Calculated properties

| Formula | Space group | Case | Method | Remark | V/N [A^3/atom] | experimental value |
|---|---|---|---|---|---|---|
| wurtzite indium mononitride | No. 186 | - | vdW-DF-cx | - | 15.6 | volume = 15.39 Å³/atom (diffraction) |
| CoCuAl | F-43m | - | DFT-PBEsol | - | 13.6 | - |
| B2 ScRu | No. 221 | - | PW91 | - | 16.5 | volume = 16.43 Å³/atom (diffraction) |
| rock-salt CsF | Fm-3m | at 2 GPa | DFT-r2SCAN | - | 25.5 | CsF (Fm-3m) at ambient pressure: volume = 27.11 Å³/atom (diffraction) |
| Li5AgCl6 | C2/m | -1% biaxial strain in the (010) plane | PET-OMAD-S+D3(BJ) (machine-learned potential) | - | 16.0 | - |
| CaFe₂P₂ | No. 139 | at 2.5 GPa | MACE-MPA-0 (machine-learned potential) | doubtful: it relaxed to a cell whose proportions differ from the given one's by over 8% | 14.5 | CaFe2P2 (I4/mmm) at ambient pressure: volume = 14.84 Å³/atom (diffraction) |
| Pt₂TaSi | No. 26 | - | DFT-PBE | - | 16.0 | - |
| Ca₂ZrTiO₆ | No. 38 | - | rigid-ion Morse (force field) | doubtful: it relaxed to a cell whose proportions differ from the given one's by over 8% | 12.7 | - |
| Hf2Ti2NbN5 | R3m | - | DFT-PBE | - | 10.7 | - |
| MgZnO₂ | No. 12 | - | rigid-ion Morse (force field) | - | 9.3 | - |
| MnS | R-3m | +1.2% biaxial strain in the (0001) plane | DFT-PBEsol | - | 16.2 | unstrained MnS (F-43m): volume = 21.95 Å³/atom (diffraction) |
| SrTl | Pm-3m | - | DFT-PBE | - | 35.2 | volume = 32.92 Å³/atom (diffraction) |